With HSE06, we obtain for wurtsalt ZnZrN2 (P3m1) a phonon thermal conductivity along a at 300 K from the BTE with HSE06 force constants of 9.47 W/(m·K), a HSE06 phonon thermal conductivity in the b direction at 300 K from Boltzmann transport theory of 9.47 W/(m·K), a HSE06 κ_ph(300 K) along the crystallographic c axis from the Peierls–Boltzmann equation of 8.87 W/(m·K), a thermal-conductivity-weighted median phonon mean free path at 300 K from HSE06 BTE calculations of 23.1 nm, a mean phonon thermal conductivity κ_ph at 300 K for isotopically pure material (Boltzmann transport, HSE06) of 9.49 W/(m·K) and a fractional four-phonon scattering rate Γ_4/Γ_tot of heat-carrying phonons at 300 K from the HSE06 Boltzmann transport equation (BTE) of 9.0 %.
With HSE06, we obtain for SnTiO4 (Cmm2, No. 35) a phonon thermal conductivity along a at 300 K from the BTE with HSE06 force constants of 8.74 W/(m·K), a HSE06 phonon thermal conductivity in the b direction at 300 K from Boltzmann transport theory of 13.43 W/(m·K), a HSE06 κ_ph(300 K) along the crystallographic c axis from the Peierls–Boltzmann equation of 16.71 W/(m·K), a thermal-conductivity-weighted median phonon mean free path at 300 K from HSE06 BTE calculations of 35.9 nm, a mean phonon thermal conductivity κ_ph at 300 K for isotopically pure material (Boltzmann transport, HSE06) of 13.11 W/(m·K) and a fractional four-phonon scattering rate Γ_4/Γ_tot of heat-carrying phonons at 300 K from the HSE06 Boltzmann transport equation (BTE) of 10.3 %.
With HSE06, we obtain for ZnMgS2 (P-4m2, No. 115) a phonon thermal conductivity along a at 300 K from the BTE with HSE06 force constants of 18.77 W/(m·K), a HSE06 phonon thermal conductivity in the b direction at 300 K from Boltzmann transport theory of 18.77 W/(m·K), a HSE06 κ_ph(300 K) along the crystallographic c axis from the Peierls–Boltzmann equation of 14.97 W/(m·K), a thermal-conductivity-weighted median phonon mean free path at 300 K from HSE06 BTE calculations of 91.5 nm, a mean phonon thermal conductivity κ_ph at 300 K for isotopically pure material (Boltzmann transport, HSE06) of 18.46 W/(m·K) and a fractional four-phonon scattering rate Γ_4/Γ_tot of heat-carrying phonons at 300 K from the HSE06 Boltzmann transport equation (BTE) of 9.2 %.
Calculations on hexagonal GaYO3 (P6_3cm, No. 185) with HSE06 yield a phonon thermal conductivity along a at 300 K from the BTE with HSE06 force constants of 8.75 W/(m·K), a HSE06 phonon thermal conductivity in the b direction at 300 K from Boltzmann transport theory of 8.75 W/(m·K), a HSE06 κ_ph(300 K) along the crystallographic c axis from the Peierls–Boltzmann equation of 13.48 W/(m·K), a thermal-conductivity-weighted median phonon mean free path at 300 K from HSE06 BTE calculations of 89.9 nm, a mean phonon thermal conductivity κ_ph at 300 K for isotopically pure material (Boltzmann transport, HSE06) of 10.43 W/(m·K) and a fractional four-phonon scattering rate Γ_4/Γ_tot of heat-carrying phonons at 300 K from the HSE06 Boltzmann transport equation (BTE) of 4.0 %.
When ZnAs (Pbca) is measured, the thermal conductivity is 2 W/(m K) (295 K, total conductivity measured at 2-400 K). With HSE06, we obtain for ZnAs (Pbca, No. 61) a phonon thermal conductivity along a at 300 K from the BTE with HSE06 force constants of 2.86 W/(m·K), a HSE06 phonon thermal conductivity in the b direction at 300 K from Boltzmann transport theory of 3.28 W/(m·K), a HSE06 κ_ph(300 K) along the crystallographic c axis from the Peierls–Boltzmann equation of 3.45 W/(m·K), a thermal-conductivity-weighted median phonon mean free path at 300 K from HSE06 BTE calculations of 82.4 nm, a mean phonon thermal conductivity κ_ph at 300 K for isotopically pure material (Boltzmann transport, HSE06) of 3.21 W/(m·K) and a fractional four-phonon scattering rate Γ_4/Γ_tot of heat-carrying phonons at 300 K from the HSE06 Boltzmann transport equation (BTE) of 9.0 %.
Calculations on ZnMg5N4 (Pmmn, No. 59) with HSE06 yield a phonon thermal conductivity along a at 300 K from the BTE with HSE06 force constants of 8.03 W/(m·K), a HSE06 phonon thermal conductivity in the b direction at 300 K from Boltzmann transport theory of 5.35 W/(m·K), a HSE06 κ_ph(300 K) along the crystallographic c axis from the Peierls–Boltzmann equation of 7.65 W/(m·K), a thermal-conductivity-weighted median phonon mean free path at 300 K from HSE06 BTE calculations of 34.4 nm, a mean phonon thermal conductivity κ_ph at 300 K for isotopically pure material (Boltzmann transport, HSE06) of 7.14 W/(m·K) and a fractional four-phonon scattering rate Γ_4/Γ_tot of heat-carrying phonons at 300 K from the HSE06 Boltzmann transport equation (BTE) of 7.3 %.
With HSE06, we obtain for double perovskite OsSm2LiO6 (remark: without scattering by spins) a phonon thermal conductivity along a at 300 K from the BTE with HSE06 force constants of 3.08 W/(m·K), a HSE06 phonon thermal conductivity in the b direction at 300 K from Boltzmann transport theory of 3.03 W/(m·K), a HSE06 κ_ph(300 K) along the crystallographic c axis from the Peierls–Boltzmann equation of 3.18 W/(m·K), a mean phonon thermal conductivity κ_ph at 300 K for isotopically pure material (Boltzmann transport, HSE06) of 3.17 W/(m·K) and a lattice thermal conductivity (LTC) along the highest-LTC direction, HSE06-BTE, 300 K of 3.35 W/(m·K).
With HSE06, we obtain for HgCu2SiTe3Se (Cm, No. 8) a phonon thermal conductivity along a at 300 K from the BTE with HSE06 force constants of 1.65 W/(m·K), a HSE06 phonon thermal conductivity in the b direction at 300 K from Boltzmann transport theory of 1.78 W/(m·K), a HSE06 κ_ph(300 K) along the crystallographic c axis from the Peierls–Boltzmann equation of 1.56 W/(m·K), a thermal-conductivity-weighted median phonon mean free path at 300 K from HSE06 BTE calculations of 89.9 nm, a mean phonon thermal conductivity κ_ph at 300 K for isotopically pure material (Boltzmann transport, HSE06) of 1.65 W/(m·K) and a fractional four-phonon scattering rate Γ_4/Γ_tot of heat-carrying phonons at 300 K from the HSE06 Boltzmann transport equation (BTE) of 19.3 %.
With HSE06, we obtain for ZnCaOS (P6_3mc, No. 186) a phonon thermal conductivity along a at 300 K from the BTE with HSE06 force constants of 7.20 W/(m·K), a HSE06 phonon thermal conductivity in the b direction at 300 K from Boltzmann transport theory of 7.20 W/(m·K), a HSE06 κ_ph(300 K) along the crystallographic c axis from the Peierls–Boltzmann equation of 5.49 W/(m·K), a thermal-conductivity-weighted median phonon mean free path at 300 K from HSE06 BTE calculations of 21.4 nm, a mean phonon thermal conductivity κ_ph at 300 K for isotopically pure material (Boltzmann transport, HSE06) of 6.76 W/(m·K) and a fractional four-phonon scattering rate Γ_4/Γ_tot of heat-carrying phonons at 300 K from the HSE06 Boltzmann transport equation (BTE) of 8.7 %.
Experimentally, MgO (Fm-3m) has a thermal conductivity of 42 W/(m K) (298 K) and a thermal conductivity of 36 W/(m K) (filler material). Calculations on wurtzite MgO (P63mc) with HSE06 yield a phonon thermal conductivity along a at 300 K from the BTE with HSE06 force constants of 101.22 W/(m·K), a HSE06 phonon thermal conductivity in the b direction at 300 K from Boltzmann transport theory of 101.22 W/(m·K), a HSE06 κ_ph(300 K) along the crystallographic c axis from the Peierls–Boltzmann equation of 123.38 W/(m·K), a thermal-conductivity-weighted median phonon mean free path at 300 K from HSE06 BTE calculations of 63.6 nm, a mean phonon thermal conductivity κ_ph at 300 K for isotopically pure material (Boltzmann transport, HSE06) of 120.58 W/(m·K) and a fractional four-phonon scattering rate Γ_4/Γ_tot of heat-carrying phonons at 300 K from the HSE06 Boltzmann transport equation (BTE) of 4.2 %.
Calculations on double perovskite TaInBa2O6 with HSE06 yield a phonon thermal conductivity along a at 300 K from the BTE with HSE06 force constants of 5.56 W/(m·K), a HSE06 phonon thermal conductivity in the b direction at 300 K from Boltzmann transport theory of 5.56 W/(m·K), a HSE06 κ_ph(300 K) along the crystallographic c axis from the Peierls–Boltzmann equation of 5.56 W/(m·K), a thermal-conductivity-weighted median phonon mean free path at 300 K from HSE06 BTE calculations of 8.3 nm, a mean phonon thermal conductivity κ_ph at 300 K for isotopically pure material (Boltzmann transport, HSE06) of 5.57 W/(m·K) and a fractional four-phonon scattering rate Γ_4/Γ_tot of heat-carrying phonons at 300 K from the HSE06 Boltzmann transport equation (BTE) of 18.4 %.
In experiments on CdGeP2 (I-42d), the thermal conductivity is 11 W/(m K) (298 K) and the thermal conductivity is 11 W/(m K) (chalcopyrite, 300 K). With HSE06, we obtain for chalcopyrite CdGeP2 (I-42d, No. 122) a phonon thermal conductivity along a at 300 K from the BTE with HSE06 force constants of 15.59 W/(m·K), a HSE06 phonon thermal conductivity in the b direction at 300 K from Boltzmann transport theory of 15.59 W/(m·K), a HSE06 κ_ph(300 K) along the crystallographic c axis from the Peierls–Boltzmann equation of 15.59 W/(m·K), a thermal-conductivity-weighted median phonon mean free path at 300 K from HSE06 BTE calculations of 380.6 nm, a mean phonon thermal conductivity κ_ph at 300 K for isotopically pure material (Boltzmann transport, HSE06) of 16.17 W/(m·K) and a fractional four-phonon scattering rate Γ_4/Γ_tot of heat-carrying phonons at 300 K from the HSE06 Boltzmann transport equation (BTE) of 10.4 %.
Calculations on Zn3MgS4 (P3m1, No. 156) with HSE06 yield a phonon thermal conductivity along a at 300 K from the BTE with HSE06 force constants of 20.82 W/(m·K), a HSE06 phonon thermal conductivity in the b direction at 300 K from Boltzmann transport theory of 20.82 W/(m·K), a HSE06 κ_ph(300 K) along the crystallographic c axis from the Peierls–Boltzmann equation of 14.27 W/(m·K), a thermal-conductivity-weighted median phonon mean free path at 300 K from HSE06 BTE calculations of 214.9 nm, a mean phonon thermal conductivity κ_ph at 300 K for isotopically pure material (Boltzmann transport, HSE06) of 19.44 W/(m·K) and a fractional four-phonon scattering rate Γ_4/Γ_tot of heat-carrying phonons at 300 K from the HSE06 Boltzmann transport equation (BTE) of 11.1 %.
With HSE06, we obtain for BeY2CaO5 (Pna2_1, No. 33) a phonon thermal conductivity along a at 300 K from the BTE with HSE06 force constants of 2.31 W/(m·K), a HSE06 phonon thermal conductivity in the b direction at 300 K from Boltzmann transport theory of 2.04 W/(m·K), a HSE06 κ_ph(300 K) along the crystallographic c axis from the Peierls–Boltzmann equation of 2.18 W/(m·K), a thermal-conductivity-weighted median phonon mean free path at 300 K from HSE06 BTE calculations of 16.5 nm, a mean phonon thermal conductivity κ_ph at 300 K for isotopically pure material (Boltzmann transport, HSE06) of 2.19 W/(m·K) and a fractional four-phonon scattering rate Γ_4/Γ_tot of heat-carrying phonons at 300 K from the HSE06 Boltzmann transport equation (BTE) of 11.7 %.
Calculations on Al4CdAs4Se (R3m, No. 160) with HSE06 yield a phonon thermal conductivity along a at 300 K from the BTE with HSE06 force constants of 21.84 W/(m·K), a HSE06 phonon thermal conductivity in the b direction at 300 K from Boltzmann transport theory of 21.84 W/(m·K), a HSE06 κ_ph(300 K) along the crystallographic c axis from the Peierls–Boltzmann equation of 5.91 W/(m·K), a thermal-conductivity-weighted median phonon mean free path at 300 K from HSE06 BTE calculations of 81.7 nm, a mean phonon thermal conductivity κ_ph at 300 K for isotopically pure material (Boltzmann transport, HSE06) of 16.68 W/(m·K) and a fractional four-phonon scattering rate Γ_4/Γ_tot of heat-carrying phonons at 300 K from the HSE06 Boltzmann transport equation (BTE) of 14.6 %.
As measured, CdS (greenockite, P63mc) has a thermal conductivity of 14 W/(m K) (in the basal plane). As measured, CdS (wurtzite, P63mc) has a thermal conductivity of 0.2 W/(cm K), or 20 W/(m K) (along c). Calculations on CdS (P6_3mc, No. 186) with HSE06 yield a phonon thermal conductivity along a at 300 K from the BTE with HSE06 force constants of 13.15 W/(m·K), a HSE06 phonon thermal conductivity in the b direction at 300 K from Boltzmann transport theory of 13.15 W/(m·K), a HSE06 κ_ph(300 K) along the crystallographic c axis from the Peierls–Boltzmann equation of 11.19 W/(m·K), a thermal-conductivity-weighted median phonon mean free path at 300 K from HSE06 BTE calculations of 153.7 nm, a mean phonon thermal conductivity κ_ph at 300 K for isotopically pure material (Boltzmann transport, HSE06) of 13.04 W/(m·K) and a fractional four-phonon scattering rate Γ_4/Γ_tot of heat-carrying phonons at 300 K from the HSE06 Boltzmann transport equation (BTE) of 26.6 %.